DFT results

crystal, space group, case, theory, remark, volume [Å³ per atom], lab value
monoclinic BaMg2Si2O7, "C2/c, no. 15", +2% uniaxial deformation along [100], PET-OMAD-S (machine-learned potential), -, 13.3, unstrained BaMg2Si2O7 (C2/c): volume = 13.19 Å³/atom (diffraction)
monoclinic CsVAs2O7, "C2, no. 5", -, r²SCAN, -, 18.6, -
trigonal ordered Mo0.25W0.75S1.75Te0.25, "P3m1, no. 156", -, r2SCAN+D3(BJ), -, 18.8, -
triclinic C9H7N3OS, "P-1, no. 2", -, HSE06+D3, -, 10.7, "volume = 10.97 Å³/atom (298 K, diffraction)"
monoclinic HfSSe, "C2/m, no. 12", under 6 GPa, r2SCAN+D3(BJ), -, 21.0, -
orthorhombic zirconium dioxide (ZrO2), "Pbcn, no. 60", -, GGA-PBEsol, -, 12.2, ZrO2 (P21/c): volume = 11.74 Å³/atom (diffraction)
YScTl2Se4, P2/m, -, WC, -, 26.8, -
InSnCu2, P-3m1, P-3m1 order with 75% unlike pairs, LDA, -, 17.5, -
hexagonal LaFe2Si, "P6_3/mmc, no. 194", -, optPBE-vdW, -, 18.7, -
rhombohedral In3BN4, "R-3m, no. 166", under 6 GPa, SOGGA, -, 10.4, -
chalcopyrite copper gallium telluride, "I-42d, no. 122", -, PET-OMAD-S (machine-learned potential), -, 26.9, -
orthorhombic HfTa3Nb4, "Cmmm, no. 65", -, r²SCAN, -, 18.5, -
tetragonal SiS2, I-42d, at 1.5 GPa, HSE, -, 21.5, SiS2 (I-42d) at ambient pressure: volume = 21.34 Å³/atom (diffraction)
hexagonal VCu3, "P6_3/mmc, no. 194", -, HSE, not the ground state, 13.2, -
Li4Ba2SrCaP4, C2/m, -1.5% uniaxial strain along [100], GGA-PBEsol, -, 22.2, -
CaTiO3, I4/m, -, GGA-PBEsol, -, 14.1, CaTiO3 (Pnma): volume = 11.18 Å³/atom (diffraction)